First-principles data

With PBEsol, at 300 K with vibrations, on the crystal relaxed again in that, we obtain for zincblende gallium phosphide (No. 216) an average volume per atom of 20.2 Å3/atom. Experiment gives it a volume of 20.24 Å³/atom (diffraction).